the platinum gold arsenide PtAuAs2 (P-3m1) was studied in HSE06, where its volume equals 19 Å³/atom.
CaTiIrGa intermetallic (F-43m) was studied in PBEsol, where its calculated band-gap energy equals 0.7 eV.
Within WC, the samarium scandium phosphide SmScP2 (R-3m) is found to have an electronic density of states near the Fermi level (within about 0.2 eV) of 3.351 states/eV per atom, an average electron speed at the Fermi level of 0.591 10⁵ m/s, a spin polarisation of the electronic states near the Fermi level of 94.48 % and a largest atomic spin magnetic moment of 5.326 Bohr magnetons.
Within PBEsol, CoCdMgAs2O8 (P1) ((001) in-plane biaxial strain of +1.6%, no out-of-plane cell relaxation) (remark: doubtful) is found to have an orientationally averaged effective hole mass (harmonic average) of 5.318 m_e.
Within SCAN, the molybdenum aluminum fluoride MoAlF6 (Fm-3m) is found to have a largest atomic spin magnetic moment of 2.592 Bohr magnetons.
Within SevenNet-l3i5 (machine-learned potential), Co2RhNi2Al5 intermetallic (P4mm) is found to have a stiffness matrix element C44 of 80.73 GPa, a Hill-averaged Poisson ratio of 0.353, a longitudinal sound velocity v_l (polycrystalline) of 6.266 km s⁻¹, a transverse acoustic velocity v_T in polycrystalline form of 2.986 km s⁻¹ and a Debye temperature derived from elastic moduli of 433.1 K.
Within r2SCAN, SnPTe3 (P-1) is found to have a density ρ of 5.471 g/cm3, a mean nearest-neighbour distance of 2.700 Å, an a-axis length of 8.221 Å, a cell length b of 8.439 Å and a unit-cell edge length c of 11.45 Å. When SnPTe3 (phase not stated) is measured, the density is 6.18 g/cm³.
Within rVV10, C18H10Se4 (P-1) (remark: without LO-TO splitting) is found to have a highest Γ-point phonon frequency of 3122 cm⁻¹.
Within v2-sregTM, TiSe2 (titanium diselenide) (P63/mmc) is found to have a calculated band-gap energy of 0.0 eV. In experiments on TiSe2 (1T, normal state (1x1x1), P-3m1), the band gap is 0.08 eV (300 K, ARPES).
Within HSE06, Zn2Cd4S3Te3 (Cm) (biaxially strained by +0.5% in the (001) plane) is found to have a volume of 28 Å³/atom.
Within rev-vdW-DF2, V2GaC (P63/mmc) (+2% biaxial strain in the (0001) plane, other dimensions held) is found to have an electronic density of states near the Fermi level (within about 0.2 eV) of 0.596 states/eV per atom.
C22H12N2O2S (P-1) was studied in rVV10 (remark: doubtful), where its orientationally averaged effective hole mass (harmonic average) equals 6.104 m_e.